Simulation summary

* La2AgAuO4 (space group P-1), uniaxially strained by +1% along [010]: HSE length of lattice vector a 3.842 Å, b-axis length 4.484 Å, c 8.548 Å, ρ_calc 7.304 g/cm3, mean distance to the closest neighbouring atom 2.231 Å, smallest first-neighbour distance of oxygen 2.021 Å
* LaSc3As4Se4 (space group Pm): HSE length of lattice vector a 7.072 Å, b-axis length 3.776 Å, c 9.462 Å, ρ_calc 5.845 g/cm3, mean distance to the closest neighbouring atom 2.715 Å, angle between the a and c axes of the conventional cell 90.47 °
* AgInSe2 (space group R3m), Pm order with 50% unlike pairs: GGA-PBEsol length of lattice vector a 4.234 Å, c 21.02 Å, ρ_calc 5.751 g/cm3, mean distance to the closest neighbouring atom 2.576 Å [lab value: AgInSe2 (chalcopyrite, I-42d): density 5.81 g/cm³ (X-ray)]
* α-CF4 (space group C2/c), pressurized to 2 GPa: HSE06+D3 (remark: doubtful: two programs disagree under rVV10) length of lattice vector a 8.120 Å, b-axis length 4.051 Å, c 8.138 Å, dilatation ΔV/V -15.28 % [lab value: CF4 (C2/c): a = 8.435, b = 4.32, c = 8.48 Å (diffraction, on the paper's own axes)]
* CoNi2Se4 (space group C2/m), +0.5% biaxial strain parallel to (010): r²SCAN length of lattice vector a 11.94 Å, b-axis length 3.555 Å, c 6.149 Å, ρ_calc 7.138 g/cm3, mean distance to the closest neighbouring atom 2.388 Å, smallest first-neighbour distance of cobalt 2.419 Å
* HfOI2 (space group R3m), pressurized to 1 GPa: HSE06+D3 length of lattice vector a 3.670 Å, c 23.77 Å, ρ_calc 8.054 g/cm3, mean distance to the closest neighbouring atom 2.595 Å, smallest first-neighbour distance of oxygen 2.119 Å, largest O–ligand distance in the first coordination shell 2.119 Å
* Ba2Lu2O5 (space group Ima2): r²SCAN length of lattice vector a 16.57 Å, b-axis length 6.326 Å, c 6.144 Å, ρ_calc 7.267 g/cm3, mean distance to the closest neighbouring atom 2.256 Å
* HfNb2Pd15Si3 (space group Cmmm), uniaxially strained by +0.8% along [010]: r²SCAN length of lattice vector a 5.580 Å, b-axis length 16.95 Å, c 6.846 Å, ρ_calc 10.49 g/cm3, mean distance to the closest neighbouring atom 2.549 Å, smallest first-neighbour distance of silicon 2.450 Å
* La3TiAl2O9 (space group P-3m1): r²SCAN (remark: doubtful: the run may have ended in a false, metastable or unconverged electronic or spin state) length of lattice vector a 5.431 Å, c 6.644 Å
* Cs2MoBr5I (space group I4mm), -2.25% biaxial strain in the (001) plane: GGA-PBEsol length of lattice vector a 7.502 Å, c 10.82 Å, ρ_calc 4.844 g/cm3, mean distance to the closest neighbouring atom 2.825 Å, smallest first-neighbour distance of cesium 3.751 Å, largest Cs–ligand distance in the first coordination shell 3.798 Å
* Mo2Ag3Co3 (space group Amm2), uniaxially strained by -3% along [010]: GGA-PBEsol length of lattice vector a 4.328 Å, b-axis length 5.184 Å, c 9.904 Å, ρ_calc 10.35 g/cm3, mean distance to the closest neighbouring atom 2.447 Å, smallest first-neighbour distance of molybdenum 2.274 Å
* BaAuAg (space group C2/m), uniaxially strained by -0.75% along [100]: r²SCAN length of lattice vector a 11.84 Å, b-axis length 4.876 Å, c 8.354 Å, ρ_calc 8.516 g/cm3, mean distance to the closest neighbouring atom 3.007 Å, smallest first-neighbour distance of gold 2.796 Å
* PdNb2S6 (space group C2/m), uniaxially strained by +1% along [010]: r2SCAN+D3(BJ) length of lattice vector a 11.78 Å, b-axis length 3.309 Å, c 9.924 Å, ρ_calc 4.612 g/cm3, mean distance to the closest neighbouring atom 2.401 Å, smallest first-neighbour distance of palladium 2.326 Å
* Zr3NbGa2C2 (space group P-3m1): r²SCAN length of lattice vector a 3.280 Å, c 27.97 Å, ρ_calc 6.755 g/cm3, mean distance to the closest neighbouring atom 2.427 Å
* wurtzite-stannite Cu2CdGeS4 (space group Pmn2_1), +1% biaxial strain parallel to (010): HSE length of lattice vector a 7.814 Å, b-axis length 6.521 Å, c 6.380 Å, ρ_calc 4.499 g/cm3, mean distance to the closest neighbouring atom 2.297 Å, smallest first-neighbour distance of sulfur 2.232 Å [lab value: Cu2CdGeS4 (orthorhombic wurtzite-like, Pmn21): a = 7.702, b = 6.549, c = 6.293 Å (diffraction, on the paper's own axes); unstrained Cu2CdGeS4 (orthorhombic, Pmn21): density 4.6067 g/cm³ (X-ray density)]
* K4CuAgSbBi (space group Cm), uniaxially strained by +0.5% along [001]: r²SCAN length of lattice vector a 8.162 Å, b-axis length 10.60 Å, c 6.329 Å, ρ_calc 3.998 g/cm3, mean distance to the closest neighbouring atom 3.073 Å, smallest first-neighbour distance of silver 2.690 Å
* Sn2ZnCdTe4 (space group P3m1), -1% biaxial strain parallel to (0001): r2SCAN+rVV10 length of lattice vector a 4.288 Å, c 17.18 Å, ρ_calc 5.619 g/cm3, mean distance to the closest neighbouring atom 2.762 Å, smallest first-neighbour distance of tellurium 2.593 Å, largest Te–ligand distance in the first coordination shell 2.933 Å
* AgAl2S4 (space group P-42m), +1% biaxial strain parallel to (001): r²SCAN length of lattice vector a 5.106 Å, c 5.973 Å, ρ_calc 3.093 g/cm3, mean distance to the closest neighbouring atom 2.302 Å, smallest first-neighbour distance of silver 2.508 Å, largest Ag–ligand distance in the first coordination shell 2.508 Å
* Mg2Al2S2Se3 (space group P-3m1): r2SCAN+D3(BJ) length of lattice vector a 3.800 Å, c 15.63 Å, ρ_calc 3.429 g/cm3, mean distance to the closest neighbouring atom 2.371 Å
* RbLi2BrCl2 (space group Immm), uniaxially strained by +1.6% along [010]: HSE length of lattice vector a 4.200 Å, b-axis length 5.496 Å, c 12.99 Å, ρ_calc 2.771 g/cm3, mean distance to the closest neighbouring atom 2.608 Å, smallest first-neighbour distance of rubidium 3.459 Å
* CaNiSnGe2 (space group I4mm): GGA-PBEsol length of lattice vector a 4.399 Å, c 10.17 Å, ρ_calc 6.121 g/cm3, mean distance to the closest neighbouring atom 2.553 Å
* Al4N3P (space group Cm): r²SCAN length of lattice vector a 12.06 Å, b-axis length 3.289 Å, c 5.699 Å, ρ_calc 2.990 g/cm3, mean distance to the closest neighbouring atom 1.956 Å, angle between the a and c axes of the conventional cell 117.3 °
* FeNiAl2 (space group P4/mmm): r²SCAN length of lattice vector a 2.875 Å, c 5.602 Å, ρ_calc 6.043 g/cm3, mean distance to the closest neighbouring atom 2.452 Å
* MnRhCoGe (space group F-43m), uniaxially strained by -1% along [111]: GGA-PBEsol length of lattice vector a 5.840 Å, ρ_calc 9.652 g/cm3, mean distance to the closest neighbouring atom 2.502 Å, smallest first-neighbour distance of germanium 2.497 Å, largest Ge–ligand distance in the first coordination shell 2.539 Å, mean transverse normal strain 0.286 % [lab value: MnRhCoGe (LiMgPdSn-type (Y-type) cubic Heusler, F-43m): a = 5.89 Å (300 K, powder XRD)]